DFT results

formula	space group	case	experimental value	functional	remark	result
β-FeSe	P4/nmm	-	formation enthalpy -75.3 kJ/mol (298 K)	revPBE	-	energy of formation -0.31 eV/atom
1T-TiS₂	-	-	formation enthalpy -407.1 kJ/mol (hexagonal, 298 K)	r2SCAN+D3	-	energy of formation -1.50 eV/atom
Tl2TeI6	P21/c	on the r2SCAN+rVV10 structure	optical gap 1.47 eV (optical)	DD-RSH-CAM with spin-orbit coupling	-	calculated least direct gap 2.23 eV
alpha-KHF₂	I4/mcm	-	highest zone-centre phonon 1450 cm⁻¹ (infrared absorption between 90 and 293 K)	LDA	without LO-TO splitting	top optical phonon 1699 cm-1
alpha-Al₂O₃	-	structure relaxed at the r²SCAN level	band gap 8.8 eV (α (sapphire))	PBE0	-	calculated least direct gap 8.85 eV
olivine-type LiNiPO₄	-	-	optical gap 5.1 eV (powder, main absorption edge in diffuse reflectance)	HSEsol	-	calculated band gap 5.37 eV
cubic ZrTe₃O₈	Ia3̄	-	volume 15.06 Å³/atom (293 K, diffraction)	LDA	-	volume 13.9 Å³/atom
Sc3CrO6	R-3	-	-	HSE06	without LO-TO splitting	top optical phonon 709 cm-1
Li2ZnGe	F-43m	on the r2SCAN structure	-	HISS	-	calculated least direct gap 1.62 eV
cubic perovskite BaSnO₃	-	-	longitudinal speed of sound 6150 m/s (cubic perovskite), transverse speed of sound 3.814 km/s (polycrystal, 95% dense, ultrasonic pulse-echo), Debye temperature 522 K (cubic, ceramic, from elastic constants, about 95% dense, ultrasonic pulse-echo)	AM05	-	longitudinal speed of sound 6.18 km/s; transverse speed of sound 3.64 km/s; Debye temperature 498 K
orthorhombic Ba₂InSbSe₅	Cmc2₁	geometry optimized at the r²SCAN+rVV10 level	optical gap 1.92 eV (at an unstated temperature)	G0W0 from HSE06	-	calculated band gap 1.91 eV
wurtzite ZnS	P6₃mc	-	a = 3.811, c = 6.234 Å (wurtzite, artificial material, X-ray diffraction)	revPBE+D3	-	lattice constant a 3.777 Å; lattice constant c 6.212 Å